Computed values

r²SCAN run on pyrolusite (MnO2), -1.5% biaxial strain in the (001) plane, other dimensions held finished: computed smallest direct gap = 0.339 eV [observed: unstrained MnO2 (pyrolusite, P42/mnm): band gap = 0.25 eV]
HSE06@PBE run on trigonal Zn2CdS2Se [P3m1], +2.4% biaxial strain in the (0001) plane, other dimensions held finished: computed smallest direct gap = 1.598 eV
HSE06@PBE run on tetragonal ZnCd2Te3 [I-4m2] finished: computed smallest direct gap = 1.610 eV
GGA-PBE run on hexagonal ScYH6O6 [P-6] finished: computed smallest direct gap = 4.268 eV
B3LYP run on trigonal HgZn5S3Te3 [P3m1], on the lattice of Cd5HgS3Te3 finished: computed smallest direct gap = 0.813 eV
HSE run on alpha-PbO2-type MgH2, +2% biaxial strain in the (001) plane, other dimensions held finished: computed smallest direct gap = 4.809 eV
PBE+D3 run on cubic BaFCl [F-43m], at 4 GPa finished: computed smallest direct gap = 6.269 eV
HSE06@PBE run on orthorhombic Si2CO6 [C222], at 2.5 GPa finished: computed smallest direct gap = 8.079 eV
rSCAN run on monoclinic Sn4S5Se2Te [Cm], +2.25% biaxial strain in the (001) plane, other dimensions held finished: computed smallest direct gap = 0.515 eV
GGA-PBEsol run on rhombohedral Li4NCl [R-3m], -3% biaxial strain in the (0001) plane, other dimensions held finished: computed smallest direct gap = 2.077 eV
LDA run on monoclinic HfZnTl2S4 [C2/m] finished: computed smallest direct gap = 1.245 eV
HSE run on tetragonal SnHgAg2Se4 [I-42m] finished: computed smallest direct gap = 0.332 eV
GW (G0W0 from PBEsol) run on rock-salt PbTe [Fm-3m], +1% biaxial strain in the (001) plane, other dimensions held finished: computed smallest direct gap = 1.085 eV [observed: unstrained PbTe (rocksalt, Fm-3m): smallest direct gap = 0.32 eV (300 K, direct)]
PW91 run on tetragonal ZnLiSbS4 [I-4], at 0.5 GPa finished: computed smallest direct gap = 1.773 eV
HSE06@PBE run on alpha-Li3N, -0.5% uniaxial strain along [0001] finished: computed smallest direct gap = 2.339 eV
HSE run on 1T-HfS2 [P-3m1] finished: computed smallest direct gap = 2.731 eV
HSE06@PBE run on tetragonal ZnMgSi2As4 [I-4], -2.4% uniaxial strain along [110] finished: computed smallest direct gap = 1.855 eV
GGA-PBEsol run on orthorhombic Mn2Sr2O5 [Pbam], spins alternating (100) planes finished: computed smallest direct gap = 0.576 eV
r²SCAN run on orthorhombic ordered GaP0.75Sb0.25 [Amm2] finished: computed smallest direct gap = 0.428 eV
HSE run on trigonal ScInO3 [P3m1], +2.4% biaxial strain in the (11-20) plane, other dimensions held finished: computed smallest direct gap = 3.330 eV
GW (G0W0 from PBE) run on cubic diamond (C), at 8 GPa finished: computed smallest direct gap = 7.432 eV [observed: C (diamond, Fd-3m) at ambient pressure: smallest direct gap = 7.2 eV (298 K)]
GW (G0W0 from PBEsol) run on orthorhombic ordered Ga0.25Al0.75N [Pmm2] finished: computed smallest direct gap = 4.683 eV [observed: Ga0.25Al0.75N (alloy, wurtzite, P63mc): band gap = 5.25 eV (film, 300 K, deep-UV photoluminescence)]
HSE06@PBE run on monoclinic SiGeAs2O [P21] finished: computed smallest direct gap = 1.747 eV
GGA-PBEsol run on rhombohedral PbSnCe2O6 [R3] finished: computed smallest direct gap = 1.297 eV
LDA run on PbHg4S5 [Imm2] finished: computed smallest direct gap = 1.098 eV
LDA run on monoclinic InSc3B2N6 [C2] finished: computed smallest direct gap = 0.946 eV
HSE06@PBE run on phenacite-type Ge3N4, +2% biaxial strain in the (0001) plane finished: computed smallest direct gap = 2.731 eV
GGA-PBEsol run on orthorhombic Hf2MgO5 [Cmcm], -2.4% uniaxial strain along [010], other dimensions held finished: computed smallest direct gap = 5.054 eV
GW (G0W0 from PBE) run on orthorhombic TiPbO3 [Amm2], on the lattice of BaTiO3 finished: computed smallest direct gap = 3.965 eV
HSE run on 2H-SiC, started as wurtzite finished: computed smallest direct gap = 5.035 eV [observed: SiC (3C, F-43m): smallest direct gap = 6.0 eV (298 K)]
GLLB-SC run on monoclinic Al2Sc2GaYN6 [C2], at 2 GPa finished: computed smallest direct gap = 3.471 eV
GGA-PBE run on CLYC (YLiCs2Cl6), at 3 GPa finished: computed smallest direct gap = 4.886 eV [observed: YLiCs2Cl6 (Fm-3m) at ambient pressure: band gap = 7.5 eV (estimate from optical spectroscopy)]